{"formula": "La2PtCu", "sg": "Amm2", "xc": "MACE-MPA-0 (machine-learned potential)", "lowest optical-branch frequency at the BZ center (negative for an imaginary mode) [cm⁻¹]": 63.11}
{"formula": "B2 MgAg", "xc": "DFT-r2SCAN", "volume [Å3/atom]": 18.0, "lab value": "volume = 18.16 Å³/atom (diffraction)"}
{"formula": "Zn4Al", "sg": "Cmmm", "case": "on the lattice of Au4Al", "xc": "DFT-HSE06", "N(E) within ~0.2 eV of E_F [states/eV per atom]": 0.281}
{"formula": "Ti5MoSi2", "sg": "P-4m2", "xc": "r2SCAN+SOC", "formation energy per atom [eV atom⁻¹]": -0.48}
{"formula": "TiTa2VC2", "sg": "Pm", "xc": "DFT-r2SCAN", "cell length a [angstrom]": 4.834, "unit-cell edge length b [angstrom]": 3.068, "cell length c [angstrom]": 5.197, "density ρ [g/cm3]": 10.48, "avg. NN distance r_NN [angstrom]": 2.096, "lattice angle β of the conventional cell [°]": 94.69}
{"formula": "Hf2Zr3NbN6", "sg": "P-6m2", "xc": "PET-OMAD-S (machine-learned potential)", "second-order elastic constant C44 [GPa]": 132.5, "VRH Poisson's ratio": 0.255, "polycrystalline longitudinal sound velocity [km s⁻¹]": 6.668, "shear sound speed (polycrystalline) [km s⁻¹]": 3.824, "Debye temperature (elastic) [K]": 562.3}
{"formula": "CrB-type NbB", "sg": "Cmcm", "case": "+4.5% biaxial strain in the (010) plane", "xc": "DFT-r2SCAN", "longest Nb–neighbour distance in the first coordination sphere [angstrom]": 2.532, "lattice strain perpendicular to the (010) planes [%]": -1.750}
{"formula": "BaCaIr2Ge6", "sg": "Amm2", "case": "pressurized to 3 GPa", "xc": "r2SCAN+SOC", "N(E) within ~0.2 eV of E_F [states/eV per atom]": 0.355}
{"formula": "RbK4CuO2Te", "sg": "P4/mmm", "xc": "DFT-r2SCAN", "static k value": 7.0}
{"formula": "Ti6Fe4ZnIn", "sg": "I4/mmm", "xc": "MACE-MPA-0 (machine-learned potential)", "formation energy per atom [eV atom⁻¹]": -0.30}
{"formula": "Rb2Li2ThO4", "sg": "C2/m", "xc": "r2SCAN+D4", "calculated bandgap energy [eV]": 3.41}
{"formula": "GaAlB2P4", "sg": "Pm", "case": "under biaxial strain of -2.4% in the (100) plane", "xc": "DFT-HSE06", "calculated E_g^dir [eV]": 0.909, "strain energy per atom [meV per atom]": 16.85, "mean biaxial stress (tension positive) [GPa]": -7.343}
{"formula": "In2Ga3N5", "sg": "I-4m2", "xc": "optB88-vdW", "orientationally averaged effective hole mass (harmonic average) [m0]": 0.185}
{"formula": "CV2", "sg": "P-3m1", "case": "+2% uniaxial deformation along [0001]", "xc": "DFT (LDA)", "calculated bandgap energy [eV]": 0.00, "lab value": "unstrained VC0.5 (alloy, orthorhombic, Pbcn): band gap = 0 eV (a metal, no gap)"}
{"formula": "Cs2ZnH4", "sg": "I4/mmm", "xc": "AM05", "average high-frequency dielectric constant": 4.861, "directionally averaged long-wavelength refractive index": 2.205, "birefringence Δn (n_e − n_o)": -0.264}
{"formula": "BaAl2O4", "sg": "Ama2", "xc": "r2SCAN+D4", "static k value": 9.5}
{"formula": "NaRhS2", "sg": "R-3m", "xc": "DFT-PBEsol", "remark": "without LO-TO splitting", "top zone-centre optical mode [cm⁻¹]": 325}
{"formula": "Ta6NiPt3", "sg": "Amm2", "xc": "EAM (force field)", "Voigt–Reuss–Hill shear modulus [GPa]": 44.48, "Hill-averaged Young's modulus [GPa]": 123.1, "highest Γ-point phonon frequency of the simulation cell [cm⁻¹]": 171.3, "mixing enthalpy with respect to I4/mmm Ta3Ni2 and I4/mmm Ta3Pt2 [meV per atom]": -7.935, "VRH Poisson's ratio": 0.383, "polycrystalline longitudinal sound velocity [km s⁻¹]": 3.703}
{"formula": "GaAl7N8", "sg": "Cmmm", "case": "under biaxial strain of +1% in the (001) plane", "xc": "DFT-PBEsol", "strain energy per atom [meV per atom]": 3.336, "mean biaxial stress (tension positive) [GPa]": 6.396}
{"formula": "Mg2LaYPd2Si4", "sg": "C222", "xc": "DFT-HSE06", "polycrystalline longitudinal sound velocity [km s⁻¹]": 5.911, "shear sound speed (polycrystalline) [km s⁻¹]": 3.477, "Debye temperature (elastic) [K]": 433.7}
{"formula": "Ni2GeO4", "sg": "Fd-3m", "case": "pressurized to 12 GPa", "xc": "DFT-HSE06", "cell length a [angstrom]": 8.089, "density ρ [g/cm3]": 6.375, "avg. NN distance r_NN [angstrom]": 1.830, "shortest Ni–neighbor distance in the first coordination shell [angstrom]": 2.021, "longest Ni–neighbour distance in the first coordination sphere [angstrom]": 2.021, "ΔV/V_0 [%]": -5.040, "lab value": "Ni2GeO4 (spinel, Fd-3m) at ambient pressure: a = 8.216 Å"}
{"formula": "TaNbTi2C2", "sg": "P3m1", "case": "at the lattice parameters of TaNbMo2C2", "xc": "DFT-r2SCAN", "out-of-plane (c-axis) ρλ product [10⁻¹⁶ Ω m²]": 8.264}
{"formula": "LaVO4", "sg": "I41/a", "case": "at 1.5 GPa", "xc": "r2SCAN+D3(BJ)-ATM", "remark": "without LO-TO splitting", "top zone-centre optical mode [cm⁻¹]": 860, "lab value": "LaVO4 (P21/c) at ambient pressure: highest zone-centre phonon = 882 cm⁻¹ (single crystal, polarized Raman)"}
{"formula": "RbMoF6", "sg": "R-3", "xc": "HSE03", "magnetic moment per atom [μB per atom]": 0.12}